First-principles data

crystal & space group & case & theory & remark & result & experiment \\
\hline
CGe$_{2}$Si & P-6m2 & - & rev-vdW-DF2 & - & unit cell dimension a 3.690 angstrom; lattice parameter c 6.877 angstrom; theoretical density 3.795 g/cm3; average nearest-neighbor distance 2.131 angstrom; shortest Ge nearest-neighbour distance 2.131 angstrom; largest Ge–ligand distance in the first coordination shell 2.131 angstrom & - \\
zinc germanium nitride (ZnGeN$_{2}$) & R3m & - & hybrid DFT (HSE06) & - & calculated band gap 0.3 eV & ZnGeN2 (Pna21): band gap 3.3 eV (approximate value) \\
As$_{2}$H$_{2}$O$_{10}$PbRu$_{2}$ & C2/m & - & revPBE & not the ground state & magnetic moment 0.1 Bohr magnetons per atom & - \\
Al$_{3}$As$_{2}$Sb & I-4m2 & +1% biaxial strain in the (001) plane & DFT (r2SCAN) & - & lowest zone-center optical phonon frequency (negative if imaginary) 79.27 1/cm; average high-frequency dielectric constant 9.091; directionally averaged long-wavelength refractive index 3.015 & - \\
N$_{2}$VZr & Pmmm & +3.38% shear strain between [001] and [010] & DFT-PBE & - & average nearest-neighbor distance 2.205 angstrom; shortest Zr nearest-neighbour distance 2.205 angstrom; largest Zr–ligand distance in the first coordination shell 2.222 angstrom & - \\
FePtNi3 & I4mm & -2% biaxial strain in the (001) plane & PET-OMat-S (machine-learned potential) & - & volume per atom 12 Å^3/atom & - \\
Ge$_{2}$STe & Cm & -4.5% uniaxial strain along [010], other dimensions held & DFT-PBEsol & - & average nearest-neighbor distance 2.589 angstrom; shortest Ge nearest-neighbour distance 2.526 angstrom; largest Ge–ligand distance in the first coordination shell 3.087 angstrom & - \\
AgNi$_{2}$Sn & Fm-3m & - & DFT (LDA) & - & electronic DOS in a window of about ±0.2 eV centered on the Fermi energy 0.554 states/eV per atom; average band velocity magnitude at E$_{F}$ 6.269 10⁵ m/s & - \\
Cd$_{2}$SSe & P-4m2 & - & HSE06@PBE & - & calculated band gap 1.5 eV & - \\
tetragonal molybdenum monoboride & - & - & DFT (LDA) & - & unit cell dimension a 3.089 angstrom; lattice parameter c 16.83 angstrom; theoretical density 8.829 g/cm3; average nearest-neighbor distance 2.072 angstrom; shortest B nearest-neighbour distance 1.849 angstrom; largest B–ligand distance in the first coordination shell 1.849 angstrom & a = 3.11, c = 16.97 Å (α, MoB type), density 8.65 g/cm³ (α) \\
Hf$_{3}$Se$_{2}$Te$_{6}$W & P3m1 & - & rev-vdW-DF2 & - & theoretical density 8.245 g/cm3; average nearest-neighbor distance 2.792 angstrom; unit cell dimension a 3.725 angstrom; lattice parameter c 27.54 angstrom; average distance from the Hf site to its 6 nearest neighbors 2.841 angstrom & - \\
PPbSY & P4/mmm & -1.5% biaxial strain in the (001) plane & r²SCAN+rVV10 & - & volume per atom 24 Å^3/atom & - \\
NbVNi6 & C2/m & -2% uniaxial strain along [001] & DFT-PBEsol & - & volume per atom 11 Å^3/atom & - \\
Hf2ZrTiN4 & R3m & - & DFT-PBEsol & - & unit cell dimension a 3.147 angstrom; lattice parameter c 30.74 angstrom; theoretical density 10.44 g/cm3; average nearest-neighbor distance 2.204 angstrom; shortest Zr nearest-neighbour distance 2.250 angstrom; largest Zr–ligand distance in the first coordination shell 2.279 angstrom & - \\
IrO$_{8}$RuSr$_{4}$ & C2/m & - & DFT-PBEsol & - & calculated band gap 0.0 eV & - \\
GeO$_{8}$Si$_{3}$ & C2/m & +1% biaxial strain in the (001) plane & PBE0 & - & calculated minimum direct band gap 6.531 eV & - \\
AuO$_{2}$V & R-3m & +2.25% uniaxial strain along [0001] & PBE+D3(BJ) & - & electronic DOS in a window of about ±0.2 eV centered on the Fermi energy 0.398 states/eV per atom; average band velocity magnitude at E$_{F}$ 3.122 10⁵ m/s; electron spin polarization in an energy window around E$_{F}$ 75.42 %; maximum site-projected spin moment 0.966 Bohr magnetons; energy relative to the unstrained structure 0.613 meV atom⁻¹; applied uniaxial stress (σ > 0 for tension) 0.942 GPa & - \\
CGeSi$_{6}$ & Cm & -3.6% biaxial strain in the (100) plane, other dimensions held & optB88-vdW & - & electronic DOS in a window of about ±0.2 eV centered on the Fermi energy 0.102 states/eV per atom; energy relative to the unstrained structure 34.88 meV atom⁻¹; mean in-plane normal stress in the tension-positive convention -8.772 GPa & - \\
In3GaSb4 & R3m & - & WC & - & electronic DOS in a window of about ±0.2 eV centered on the Fermi energy 0.042 states/eV per atom & - \\
cupric oxide (CuO) & - & atomically thin sheet, +2.4% uniaxial strain in its plane, at right angles to a shortest lattice vector, other dimensions held & DFT (LDA) & doubtful & energy relative to the unstrained structure 7.279 meV atom⁻¹ & - \\
SnGeO4 & Cmmm & - & HSE06@PBE & - & calculated band gap 2.8 eV & - \\
M'-YTaO4 & P2/c & at 10 GPa & DFT-PBE & - & volume per atom 12 Å^3/atom & YTaO4 (P2/c) at ambient pressure: volume 12.25 Å³/atom (diffraction) \\
GeSe$_{2}$Sn & Pmn2$_{1}$ & Pm order with 100% unlike pairs & rev-vdW-DF2 & - & energy difference ΔE with respect to the Pmc21 ordered configuration 1.675 meV atom⁻¹ & - \\
CoGe$_{2}$Ni & Pmn2$_{1}$ & - & DFT-PBE & - & ΔE$_{f}$ -0.3 eV per atom & - \\